PBEsol predicts that NaInS2 (R-3m) has a theoretical lowest direct bandgap of 1.994 eV.
r²SCAN predicts that ordered MgS0.25Se0.25Te0.5 (Cm) has an E_form of -1.26 eV atom⁻¹.
PBEsol gives BaAgSn (Imm2) an aggregate compressional wave velocity V_P of 3.281 km/s, a transverse sound velocity v_t of the polycrystalline aggregate of 1.845 km/s and a Debye temperature from elastic wave velocities of 199.8 K.
HSE06+BSE gives strontium stannate (R-3c) an index of refraction n at a wavelength of 589 nm accounting for electron-hole attraction of 2.083.
LDA gives CdI2-type germanium diiodide (P-3m1) (biaxial ε_∥ = +0.75%, (0001) plane) a lowest zone-center optical phonon frequency (negative if imaginary) of 84.50 cm⁻¹.
r²SCAN+SOC predicts that MgFePt2 (P4/mmm) has a magnetic moment per atom of 0.93 μB/atom.
MACE-MPA-0 (machine-learned potential) predicts that YPd6Ga (P4/mmm) has a lowest zone-center optical phonon frequency (negative if imaginary) of 75.32 cm⁻¹.
HSE06 predicts that Ba2CdCaSe4 (P2/m) (at the lattice parameters of Ba2SrCaSe4) has a theoretical electronic band gap of 2.06 eV.
r²SCAN gives HfCoZn (Cmcm) (+1.5% axial strain along [100] at fixed cross-section) an average nearest-neighbor distance ⟨d_NN⟩ of 2.568 angstrom, a min. Zn–1NN distance of 2.514 angstrom and a maximum first-shell bond length around zinc of 2.530 angstrom.
HSE06 predicts that YPdLi4 (F-43m) has an E_form of -0.12 eV atom⁻¹.
PET-OMat-S (machine-learned potential) predicts that In4Al2As3Sb3 (P3m1) has an E_form of -0.15 eV atom⁻¹.
PET-OMAD-S (machine-learned potential) predicts that MgMoN2 (P6_3/mmc) (ε_[0001] = +2%, uniaxial) has a cell volume per atom of 9.7 A^3/atom. Experimentally, unstrained MgMoN2 (P63/mmc) has a volume of 9.68 Å³/atom (298 K, diffraction).